Computed values

- MnV4O5 (C2/m), transition: Néel: r2SCAN linear response, mean field mean-field Néel temperature by linear response 1037 K
- palmierite-type Sr3V2O8: r2SCAN+U magnetic moment 0.00 μB per atom
- NbOsSb (#216): r2SCAN+rVV10 magnetic moment 0.00 μB per atom
- Cr3B2 (#127): PBE formation energy -0.43 eV per atom
- CsZn2InTe4 (#3): r²SCAN formation energy -0.66 eV per atom
- Ag2MoO4 (#227): the RPA on the volume (on PBEsol's orbitals) volume by the RPA 14.59 Å³ per atom; vs experimental value: volume 14.45 Å³/atom (298 K, diffraction)
- Li10Ca3O5(BO3)2 (C2/m): r²SCAN density 2.50 g/cm³, energy above competing phases 52 meV/atom, cohesive energy 4.98 eV/atom
- NaBa2NpO6 (#225): r²SCAN density 6.69 g/cm³, energy above competing phases -20 meV/atom, cohesive energy 5.55 eV/atom
- Ni2BeGe2 (#62): r²SCAN formation energy -0.16 eV per atom
- Li2ScNbSn2 (#164): r²SCAN bulk modulus 80 GPa
- CaSc2HfO6 (R3): r²SCAN volume 12.4 Å³ per atom
- PbO (#72): HSE06 computed band gap 2.85 eV; vs experimental value: PbO (phase not stated): band gap 2.8 eV
- Ba2Fe6O11 (R3): r2SCAN+U largest atomic moment 4.01 μB, magnetisation 0.00 T, lead of parallel spins over the best other order -245 meV per magnetic atom
- Ba8YNi (#164): r²SCAN density 3.79 g/cm³, cohesive energy 2.52 eV/atom, states at Fermi level 0.85 per eV per atom
- BaB2O4 (#5): r²SCAN formation energy -2.88 eV per atom
- Tl3MoCl5 (#5): r2SCAN+U+rVV10 density 5.63 g/cm³, energy above competing phases 74 meV/atom